Computed values

According to PBE0@PBE, ZrMg4N4 (space group P-43m, no. 215) ((001) biaxial strain, ε_∥ = +1.5%, ε_⊥ = 0) has a calculated smallest direct gap of 4.354 eV.
At the HSE06@PBE level, HfGeO4 (space group P321) (at 0.5 GPa) shows a calculated smallest direct gap of 5.801 eV.
According to GW (G0W0 from PBE), Pb2BrI3 (space group P3m1, no. 156) has a calculated smallest direct gap of 3.149 eV.
At the r2SCAN level, WLaSrKO6 (space group F-43m, no. 216) shows a calculated smallest direct gap of 2.659 eV.
According to HSE06@PBE, W4SeTe7 (space group P3m1, no. 156) (biaxially strained by -1% in the (0001) plane) has a calculated smallest direct gap of 1.311 eV.
At the HSE06@PBE level, B1 MgSe (biaxially strained by +2.4% in the (111) plane) shows a calculated smallest direct gap of 3.106 eV. As measured, unstrained MgSe (zinc blende, F-43m) has a band gap of 4.05 eV (300 K).
At the r2SCANh level, KI (space group Pm-3m, no. 221) shows a calculated smallest direct gap of 4.976 eV. In the lab, KI (rocksalt, Fm-3m) shows a band gap of 6.2 eV.
At the HSE06@PBE level, WGe2SiO8 (space group C2, no. 5) shows a calculated smallest direct gap of 2.968 eV.